[EAM (force field)] Ta3WNi2 in Fmm2, No. 42: volume = 15.0 Å³ per atom
[r2SCAN] Nb2WMo in Fm-3m, No. 225: volume = 16.7 Å³ per atom
[r2SCAN] Na6OTe2 in P-3m1, No. 164: volume = 23.2 Å³ per atom
[r2SCAN] BaSrTiS4 in P21/m, No. 11: volume = 27.4 Å³ per atom
[vdW-DF3-opt1] beta1-PdZn: volume = 13.8 Å³ per atom [measured: volume 14.06 Å³/atom (diffraction)]
[PBEsol] GaAsO4 in I41/amd, No. 141: volume = 10.4 Å³ per atom [measured: GaAsO4 (P3121): volume 13.63 Å³/atom (293 K, diffraction)]
[PET-MAD-S 1.6 (machine-learned potential)] CsScTe2 in P63/mmc: volume = 36.0 Å³ per atom
[r2SCAN] PbCl2 in P21/m: volume = 29.8 Å³ per atom [measured: PbCl2 (Pnma): volume 25.91 Å³/atom (diffraction)]
[r2SCAN] Pt6Ge2S in P-62m, No. 189: volume = 15.7 Å³ per atom
[rVV10] P2SSe2 in C2/m, No. 12: volume = 22.8 Å³ per atom
[PET-MAD-S 1.6 (machine-learned potential)] KMgPCl6 in P312, No. 149: volume = 27.3 Å³ per atom
[r2SCAN] YAP (YAlO3), under 3 GPa: volume = 10.0 Å³ per atom [measured: YAlO3 (P63/mmc) at ambient pressure: volume 12.34 Å³/atom (diffraction)]
[r2SCAN] delafossite AgAlO2 in R-3m, No. 166, under 3 GPa: volume = 10.8 Å³ per atom [measured: AgAlO2 (P63/mmc) at ambient pressure: volume 11.09 Å³/atom (diffraction)]
[PET-OMAD-S (machine-learned potential)] W4RhAl5 in P4/m, No. 83: volume = 14.6 Å³ per atom
[AM05] SrCaO4 in C2, No. 5: volume = 13.8 Å³ per atom
[PBEsol] Ru2Pt in I4/mmm, No. 139: volume = 13.9 Å³ per atom